First-principles data

ordered CoS<sub>0.25</sub>Te<sub>0.75</sub> (P4mm) by rev-vdW-DF2 → formation energy -0.20 eV/atom
InSbGeTe<sub>4</sub>, nanosheet by GGA-PBEsol → computed smallest direct gap 0.713 eV
TiZr3C3 (R3m) by r²SCAN → density 5.949 g/cm³, mean distance to the nearest neighbour 2.233 Å, lattice constant a 3.290 Å, lattice constant c 31.94 Å, mean distance from the Zr site to its first shell of neighbours 2.347 Å
3R-MoSe<sub>2</sub> (R3m), +2% uniaxial strain along [0001] by HSE12 → computed band gap 1.77 eV; vs experiment: MoSe2 (R3m): optical gap = 1.54 eV (nanostructure, 1 layer, photoluminescence)
VWTiHf2N5 (Imm2) by GGA-PBEsol → volume 10.1 Å³/atom
2H-ZnSe, started as wurtzite by GGA-PBEsol → formation energy -0.67 eV/atom; vs experiment: ZnSe (zincblende, F-43m): formation enthalpy = -163.2 kJ/mol (300 K)
ordered Sn<sub>0.5</sub>Ge<sub>2</sub>Si<sub>0.5</sub>N<sub>4</sub> (I-4) by r²SCAN → volume 11.6 Å³/atom
BeZn5S5Se (P3m1) by HSE → mean electron effective mass 0.22 m_e
CaFe<sub>2</sub>Si<sub>2</sub> (I4/mmm), -2% uniaxial strain along [001] by r²SCAN → net magnetic moment 0.81 μB/atom
Heusler VFe<sub>2</sub>Al, +1% biaxial strain in the (001) plane, other dimensions held by DFT-LDA (remark: without LO-TO splitting) → highest zone-center phonon frequency 387 cm-1
HfMoSe4 (#8) by HSE06+D3(BJ) → computed band gap 0.00 eV
Ru<sub>6</sub>Ag<sub>6</sub>CuNi<sub>3</sub> (Fmm2) by r2SCAN+rVV10 → volume 14.0 Å³/atom
Zn<sub>6</sub>SSe<sub>2</sub>Te<sub>3</sub> (Pmm2) by Stillinger-Weber (force field) → shear modulus (Hill average) 32.24 GPa, Young's modulus (Hill average) 85.14 GPa, Poisson's ratio (Hill average) 0.320, longitudinal speed of sound in a polycrystal 4.794 km/s, transverse speed of sound in a polycrystal 2.466 km/s, elastic Debye temperature 280.5 K
Sr<sub>4</sub>PdAu<sub>3</sub> (Pmm2) by r²SCAN → lattice constant a 4.315 Å, lattice constant b 4.670 Å, lattice constant c 11.52 Å, density 7.493 g/cm³, mean distance to the nearest neighbour 3.072 Å, shortest distance from Au to its first shell of neighbours 2.873 Å
Li<sub>2</sub>CsAsI<sub>6</sub> (R-3) by r²SCAN → computed smallest direct gap 2.890 eV
Ni4PtAl5 (P4/mmm) by SCAN → density of states within about 0.2 eV of the Fermi level 0.399 states/eV per atom
Zn<sub>3</sub>CuO<sub>4</sub> (P-43m) by GGA-PBEsol (remark: doubtful: the average over energy may be far from the value at the Fermi level itself, and can even change the other way) → density of states within about 0.2 eV of the Fermi level 0.610 states/eV per atom
La<sub>2</sub>Hf<sub>2</sub>O<sub>5</sub>Se<sub>2</sub> (I4/mmm) by revTPSS (remark: doubtful: it includes the strain energy of another functional's geometry) → formation energy -3.15 eV/atom
stannite-type Cu<sub>2</sub>CdSnSe<sub>4</sub>, +6.75% shear strain between [100] and [001] by GGA-PBEsol → energy relative to the unstrained cell 10.08 meV/atom, shear stress 1.999 GPa
Hg<sub>2</sub>ZnSb<sub>2</sub> (P3m1) by HSE → formation energy 0.09 eV/atom
Mg6Zn3HgS2Te8 (Cm), +2% biaxial strain in the (100) plane by GGA-PBEsol → energy relative to the unstrained cell 5.184 meV/atom, mean in-plane stress, positive in tension 1.367 GPa
Mn<sub>6</sub>CAs<sub>2</sub> (P-31m), at 10 GPa by MACE-MPA-0 (machine-learned potential) → elastic constant C44 42.02 GPa, Poisson's ratio (Hill average) 0.368, longitudinal speed of sound in a polycrystal 5.964 km/s, transverse speed of sound in a polycrystal 2.723 km/s, elastic Debye temperature 406.3 K
CaPb3 (Pm-3m) by SCAN → volume 29.1 Å³/atom; vs experiment: volume = 29.25 Å³/atom (diffraction)
MnIr3 (Cmcm) by r²SCAN → density of states within about 0.4 eV of the Fermi level 0.917 states/eV per atom, largest spin moment on one atom 3.350 μB